compound; space group; system; lab value; theory; remark; result
B11 ZrAg; P4/nmm; -; volume 19.85 Å³/atom (diffraction); DFT (PBE); -; average volume per atom 20.3 A^3/atom
YCdF₅; C2/c; -; -; HSE06 hybrid DFT; -; calculated minimum direct band gap 6.34 eV
Ga4Zr2SnO12; C2/m; -; -; r2SCAN meta-GGA; -; average volume per atom 12.1 A^3/atom
Hf₂Pt₅Au; P-62m; -; -; r2SCAN meta-GGA; -; E_form -1.01 eV/atom
ThSn; Fm-3m; -; -; DFT (PBE); -; total magnetic moment per atom 0.00 μB/atom
BaPd2Sb2; I4/mmm; -; -; r2SCAN+rVV10; -; total magnetic moment per atom 0.00 μB/atom
RbNaAl₂Si₂; P4/nmm; (001) facet; -; r2SCAN meta-GGA; -; surface energy γ 0.04 J/m^2
YSCl; R-3m; -; -; r2SCAN meta-GGA; -; E_form -2.40 eV/atom
ZrNF; P-421m; (001) surface; -; HSE06, with the vacuum from r2SCAN+rVV10; -; "ionisation energy (IE) of the most stable crystal face calculated with HSE06 8.70 eV; HSE06 electron affinity 5.59 eV"
ordered Cs₀.₅Na₀.₅; Fd-3m; -; -; r2SCAN+rVV10; -; E_form 0.02 eV/atom
lithium-doped ZnO with a dopant concentration of 10^19 cm⁻³, annealed at 1100 °C after growth at 1300 °C, an anion share of 1 and a hydrogen partial pressure of 10^0 bar; -; -; -; VASP (PBEsol with hybrid band edges); hydrogen from H2 or its compound with the anion, whichever gives it the lower chemical potential; thermal ionisation energy of the acceptor 0.400 eV
Be-doped GaAs (10^18.45 cm⁻³) grown at 600 °C with an anion share of 1; -; -; -; VASP (PBEsol with hybrid band edges); in holes, at the solubility limit; base-10 logarithm of the doping limit per cm³ 19.28